First-principles data

Compound, Space group, System, Theory, Remark, Result, experiment
CuGa2O4, Pmma, -, r2SCAN+U, -, net spin moment 0.00 μB per atom, -
Ru2OBr2Cl4, C2/m, (201) surface, r2SCAN+rVV10, -, surface energy σ 0.18 J/m², -
Ag1 F6 K1 Ni1, "F-43m, no. 216", -, r2SCAN+U, -, volume 14.5 Å3/atom, -
Ag2TeO2, P21, -, r2SCAN+rVV10, -, volume 16.3 Å3/atom, -
Fe2 Ge1 Mn1, "P4/mmm, no. 123", -, DFT (r2SCAN), -, net spin moment 1.85 μB per atom, "Fe2 Ge1 Mn1 (alloy, P63/mmc): saturation moment per atom = 1.375 μB (saturation magnetization)"
Cu2 O7 Th2, "Fd-3m, no. 227", "double counting: following, kelvin: 600", "r2SCAN+DMFT at 600 K, paramagnetic", -, energy gap from paramagnetic DMFT 0.0 eV; DMFT quasiparticle mass enhancement m*/m_b 1.49; DMFT Sommerfeld coefficient per mole of formula units 15.4 mJ/(mol K²); largest long-lived local moment of the paramagnet along a single axis from dynamical mean-field theory 0.23 μ_B; largest DMFT instantaneous on-site magnetic moment (z component) 0.95 μ_B, -
Bi1 In2 Sb1, "Cmmm, no. 65", (221) slab, r2SCAN+rVV10, perhaps lowered by a distortion, surface energy σ 0.40 J/m², -
HfNb2O7, Pnna, -, r2SCAN+rVV10, -, net spin moment 0.00 μB per atom, -
Mn3 Zn1, "Cmcm, no. 63", -, DFT (r2SCAN), -, enthalpy of formation -0.06 eV/atom, -
Al1 Cr1 Ge1 Se5, "P2_1/c, no. 14", -, r2SCAN+rVV10, -, net spin moment 0.00 μB per atom, -
Cu1 O1 Si1, "C2, no. 5", -, DFT (r2SCAN), -, enthalpy of formation -1.43 eV/atom, -
Cu5 O25 Ta4 Ti5 V1, "P2_1, no. 4", -, DFT (r2SCAN), -, volume 13.4 Å3/atom, -
Al2 O6 Sc1 Y1, "Pmn2_1, no. 31", -, "r2SCAN, at 300 K with vibrations", -, equilibrium volume at 300 K (r2SCAN + phonons) 9.88 Å3/atom, -
V4CoC4, I4/mmm, -, DFT (r2SCAN), -, maximum on-site magnetic moment 1.27 μ_B; spontaneous magnetization 0.19 T; modulus of the electron spin polarization P(E_F) 10 %; energetic preference for ferromagnetism over the lowest-lying alternative ordering 10.7 meV per magnetic atom, -
Fe1 Li2 O4 V1, "I-4m2, no. 119", start: r²SCAN+U, DFT (r2SCAN+U), -, band gap of the r2SCAN+U starting point for G0W0 0.74 eV, -
Ni3 P4 W1, "Pmmn, no. 59", spin-paired calculation, r2SCAN+rVV10, -, volume 13.0 Å3/atom, -
Pb3 Sn1 Te6 Yb2, "P3m1, no. 156", -, hybrid DFT (HSE06), -, theoretical direct band gap 1.19 eV, -
Ni1 O5 Sr4, "R-3m, no. 166", -, r2SCAN+U, -, enthalpy of formation -2.58 eV/atom, -
Ba2 Mo1 Pd1 Te4, "P2_1/m, no. 11", -, DFT (r2SCAN), -, volume 33.9 Å3/atom, -
Bi1 Cs1 Hg1, "P2_1/m, no. 11", -, DFT (r2SCAN), -, enthalpy of formation -0.37 eV/atom, -
Ag3 Ba3 V4, "Pmma, no. 51", -, DFT (r2SCAN), -, volume 26.8 Å3/atom, -
B2 Ti1 W1, "Amm2, no. 38", -, DFT (r2SCAN), -, volume 10.2 Å3/atom, -
Ag1 Ga1 S2, "P2/m, no. 10", -, hybrid DFT (HSE06), -, theoretical direct band gap 1.90 eV, "Ag1 Ga1 S2 (chalcopyrite, I-42d): band gap = 2.63 eV (direct)"
Ru1 Se2, "Pnnm, no. 58", -, r2SCAN+rVV10, -, volume 18.2 Å3/atom, Ru1 Se2 (Pa-3): volume = 17.42 Å³/atom (diffraction)